| Crystal | Symmetry | Case | Method | Result | experiment |
|---|---|---|---|---|---|
| FeRhPtAu₅ | #25 | - | GGA-PBEsol | longitudinal wave speed cL in a polycrystal 3.732 km s⁻¹; polycrystalline shear wave velocity 1.508 km s⁻¹; elastic Debye temperature θD 202.7 K | - |
| LaYRh₂In₄ | #12 | at p = 1.5 GPa | optB88-vdW | calculated bandgap energy 0.00 eV | - |
| Cu₄ZrSnTe₆ | #8 | - | MACE-MPA-0 (machine-learned potential) | GH 8.39 GPa; modulus of elasticity (Hill average) 23.59 GPa; Voigt-Reuss-Hill Poisson ratio ν_VRH 0.406; longitudinal wave speed cL in a polycrystal 3.026 km s⁻¹; polycrystalline shear wave velocity 1.206 km s⁻¹; elastic Debye temperature θD 131.7 K | - |
| Al2B3As3Sb2 | Imm2 | - | vdW-DF-cx | DOS within ~0.2 eV of EF 0.068 states/eV per atom | - |
| Sr₂VInAl₂S₈ | #111 | - | B1WC | calculated bandgap energy 2.23 eV | - |
| Mg₂SiS₄ | #164 | - | r²SCAN | median photon energy hν for optical transitions 7.596 eV | - |
| Re₃Ge | #223 | - | vdW-DF | lowest optical phonon frequency at Γ (imaginary shown as negative) -77.96 cm⁻¹ | - |
| Y₄Au₄SiGe₃ | #8 | (010) biaxial strain, ε = +2.4% | HSE | DOS within ~0.4 eV of EF 0.334 states/eV per atom; elastic strain energy 11.24 meV per atom; mean in-plane normal stress in the tension-positive convention 3.436 GPa | - |
| MgZn2Te3 | P-3m1 | - | MACE-MPA-0 (machine-learned potential) | formation energy from the elements -0.40 eV atom⁻¹ | - |
| BeP₂ | #14 | (010) biaxial strain, ε = +1% | HSE | calculated lowest direct band-gap energy E_dir 1.886 eV; elastic strain energy 2.094 meV per atom; mean in-plane normal stress in the tension-positive convention 2.040 GPa | - |
| Fe6PtPdMn2 | P4mm | - | r²SCAN | DOS within ~0.2 eV of EF 0.688 states/eV per atom; near-EF spin polarization -60.49 %; largest atomic spin magnetic moment 3.574 μ_B | - |
| C6H12O6Re2S2 | P-1 | - | vdW-DF-cx | average volume per atom 11.1 Å3/atom | volume = 11.32 Å³/atom (173 K, diffraction) |